Computed values

According to DFT-PBEsol, cubic KBaScWO6 (F-43m, No. 216) has a total magnetic moment per atom of 0.00 μ_B/atom. At the DFT-r2SCAN level, CsZr2As3 (P-3m1) shows an atomic volume of 26.1 Å³ per atom. At the r2SCAN+rVV10 level, Ge17Se2 (R-3m) shows a shear modulus of elasticity of 46 GPa and a Young modulus of 114 GPa. At the DFT-r2SCAN level, monoclinic Sr2PrSbO6 (P2_1/c, No. 14) shows a bulk modulus K of 134 GPa. According to DFT-HSE06, monoclinic zirconium oxide (P2_1/m, No. 11) has a calculated smallest direct gap of 5.89 eV. Experimentally, ZrO2 (monoclinic, P21/c) has a smallest direct gap of 5.3 eV (electron energy loss spectroscopy). According to r2SCAN+rVV10, rhombohedral Mg2Sc7InTiTe14Se2 (R3m, No. 160) has a total magnetic moment per atom of 0.00 μ_B/atom. At the DFT-r2SCAN level, trigonal Zr3Tl2N2 (P-3m1, No. 164) shows an atomic volume of 17.4 Å³ per atom. According to DFT (LDA), O3-NaTiO2(0001) has a work function Φ of 3.03 eV. According to DFT-HSE06, rhombohedral SnGeSi6 (R3m, No. 160) has a total magnetic moment per atom of 0.00 μ_B/atom. At the a fit to the RPA's screening (on r2SCAN's bands) level, Cu3Be2B3Te8 (P-4) shows a screening parameter μ of 1.25 Å⁻¹. According to DFT-r2SCAN, HfTa2Co2CuInSn2 (Amm2) has a shear modulus of elasticity of 53 GPa and a Young modulus of 143 GPa. At the DFT-r2SCAN level, hexagonal LaNi2Rh3(10-10) (P6/mmm, No. 191) (nonmagnetic calculation) shows a surface energy of 2.00 J m⁻². According to DFT-r2SCAN, tetragonal Ti2CO (I4_1/amd, No. 141) has a total magnetic moment per atom of 0.00 μ_B/atom. According to DFT-r2SCAN, ZnF2 (Pnma) has a ⟨γ⟩_Wulff of 0.51 J m⁻², a proportion of the equilibrium particle surface occupied by the dominant facet type of 26 %, a flatness of the crystal's equilibrium form of 1.18, an elongation of the Wulff shape of 1.17, a particle sphericity from the Wulff construction of 0.93 and an energy of formation for a particle 5 nanometres in size of -2.497 eV/atom. At the DFT-HSE06 level, B1 barium monoselenide shows a total magnetic moment per atom of 0.00 μ_B/atom. At the DFT-r2SCAN level, trigonal ScZrMnAl3 (P-3m1, No. 164) shows a site magnetic moment (max.) of 3.50 Bohr magnetons, a magnetic polarization J of 0.00 T, an absolute spin polarisation at the Fermi level of 0.00 % and an energy by which FM order is favored over the best competing order of -69 meV per magnetic atom.